Compound & Space group & System & Theory & Remark & Result & observed \\
\hline
monoclinic tungsten trioxide & P2₁/c & - & r²SCAN & doubtful: the cell's symmetry or starting geometry may have kept it from a lower structure & calculated minimum direct band gap 2.093 eV & smallest direct gap = 3.5 eV (direct optical gap, photoelectrochemical) \\
zircon (ZrSiO₄) & - & +2% biaxial strain in the (110) plane, other dimensions held & HSE06 & - & calculated minimum direct band gap 6.505 eV & - \\
Ge2BiNbO6 & R3 & - & N12-SX & - & calculated minimum direct band gap 3.203 eV & - \\
ordered InP₀.₂As₀.₈ & I4̄m2 & +1.2% biaxial strain in the (001) plane & HSE06 & - & calculated minimum direct band gap 0.382 eV & - \\
Zn₃S₂Se & Imm2 & - & HSE06 & - & calculated minimum direct band gap 2.837 eV & - \\
Ca4PbTe5 & I4/mmm & +1.8% shear strain between [100] and [001] & HSE06 & - & calculated minimum direct band gap 1.717 eV; strain energy 0.592 meV/atom; shear component of the stress tensor 0.319 GPa & - \\
BaPb2Te3 & P-3m1 & on the lattice of BaSn2Te3 & HSE06 & - & calculated minimum direct band gap 1.735 eV & - \\
Zr2N2O & I4/mmm & +1.6% biaxial strain in the (001) plane & LDA (VWN) & - & calculated minimum direct band gap 1.699 eV & - \\
wurtzite magnesium telluride & - & +3% shear strain between [11-20] and [0001] & AM05 & - & calculated minimum direct band gap 2.382 eV & unstrained MgTe (β, wurtzite, P63mc): band gap = 3.49 eV (direct) \\
rock-salt potassium fluoride & - & +0.8% biaxial strain in the (111) plane & HLE16 & - & calculated minimum direct band gap 8.675 eV & unstrained KF (Fm-3m): band gap = 10.9 eV \\
α-tin monosulfide & Pnma & - & GW (G0W0@r2SCAN) & - & calculated minimum direct band gap 1.824 eV & smallest direct gap = 1.39 eV (alpha-SnS, orthorhombic Pnma, single crystal, 27 K, spectroscopic ellipsometry) \\
magnesium oxide (MgO) & P3m1 & +1.2% shear strain between [1-100] and [11-20] & r2SCAN+D4 & - & calculated minimum direct band gap 4.281 eV & unstrained MgO (Fm-3m): band gap = 7.8 eV \\
Na₂ThAs₂ & P3̄m1 & +2.4% biaxial strain in the (11-20) plane & LC-ωPBE & - & calculated minimum direct band gap 6.410 eV; strain energy 9.025 meV/atom; mean in-plane stress σ∥ (positive = tensile) 2.231 GPa & - \\
Mg2AuGaSe4 & I-42m & - & HSE06 & - & calculated minimum direct band gap 1.843 eV & - \\
CaCdZn2Se4 & Pmm2 & - & HSE06 & - & calculated minimum direct band gap 2.269 eV & - \\
Sr₂CuInO₃S & P4/nmm & - & HSE06 & - & calculated minimum direct band gap 2.001 eV & band gap = 2.29 eV (powder, diffuse reflectance) \\
ordered InSe₀.₅S₀.₅ & R3m & - & HSE06+D3(BJ) & - & calculated minimum direct band gap 1.425 eV & - \\
NaLiSrSiO₄ & I4̄ & -2% biaxial strain in the (001) plane & r²SCAN & - & calculated minimum direct band gap 5.806 eV & - \\
Tl₂Ga₂S₃Te & P3m1 & at 1.5 GPa & r2SCAN+D3(BJ) & - & calculated minimum direct band gap 0.367 eV & - \\
BeZn₃Te₄ & P4̄3m & +3% biaxial strain in the (001) plane, other dimensions held & HSE06 & - & calculated minimum direct band gap 2.308 eV & - \\
KNaTl2Br4 & P2/m & - & HISS+SOC & - & calculated minimum direct band gap 3.954 eV & - \\
YInSe₃ & Pnma & - & GAM & - & calculated minimum direct band gap 1.068 eV & - \\
NaHg₂GaS₄ & I4̄2m & - & BLYP & - & calculated minimum direct band gap 0.714 eV & - \\
NaScS₂ & R3̄m & - & HSE06 & - & calculated minimum direct band gap 3.697 eV & - \\